[DFT (PBE)] Li2AuCl3 (R-3m, #166), compare: mixture: band-gap energy calculated with the Perdew–Burke–Ernzerhof functional = 3.06 eV
[DFT (PBE)] Li2MnO2 (P-3m1, #164), compare: mixture: band-gap energy calculated with the Perdew–Burke–Ernzerhof functional = 2.00 eV
[DFT (PBE)] SmZn5 (P6/mmm, #191), compare: unasked (remark: 4f levels left out): band-gap energy calculated with the Perdew–Burke–Ernzerhof functional = 0.00 eV
[DFT (PBE)] full-Heusler GdPd2Sn, compare: structure: band-gap energy calculated with the Perdew–Burke–Ernzerhof functional = 0.00 eV
[DFT (PBE)] YTaN2 (P6_3/mmc, #194), compare: mixture: band-gap energy calculated with the Perdew–Burke–Ernzerhof functional = 0.00 eV
[DFT (PBE)] SrCuBi (P6_3/mmc, #194), compare: mixture: band-gap energy calculated with the Perdew–Burke–Ernzerhof functional = 0.00 eV
[DFT (PBE)] BeB2C2 (Pmmn, #59), compare: elements: band-gap energy calculated with the Perdew–Burke–Ernzerhof functional = 0.22 eV
[DFT (PBE)] Pa2Ru2Sn (P4/mbm, #127), compare: mixture: band-gap energy calculated with the Perdew–Burke–Ernzerhof functional = 0.00 eV
[DFT (PBE)] Cs2Mn3Te4 (Ibam, #72), compare: mixture: band-gap energy calculated with the Perdew–Burke–Ernzerhof functional = 1.31 eV
[DFT (PBE)] MnNiSn (F-43m, #216), compare: mixture: band-gap energy calculated with the Perdew–Burke–Ernzerhof functional = 0.00 eV
[DFT (PBE)] WNiIr (P2_1/m, #11), compare: mixture: band-gap energy calculated with the Perdew–Burke–Ernzerhof functional = 0.00 eV
[DFT (PBE)] LuYO3 (Cm), compare: mixture: band-gap energy calculated with the Perdew–Burke–Ernzerhof functional = 3.86 eV
[DFT (PBE)] ordered Ba0.5Sr0.5ThO3 (P2_1/m, #11), compare: mixture: band-gap energy calculated with the Perdew–Burke–Ernzerhof functional = 4.02 eV
[DFT (PBE)] Tl2Cu2SnS4 (Ibam), compare: mixture: band-gap energy calculated with the Perdew–Burke–Ernzerhof functional = 0.20 eV [experiment: band gap 1.4 eV (powder)]
[DFT (PBE)] NiZnGe (F-43m), compare: mixture: band-gap energy calculated with the Perdew–Burke–Ernzerhof functional = 0.00 eV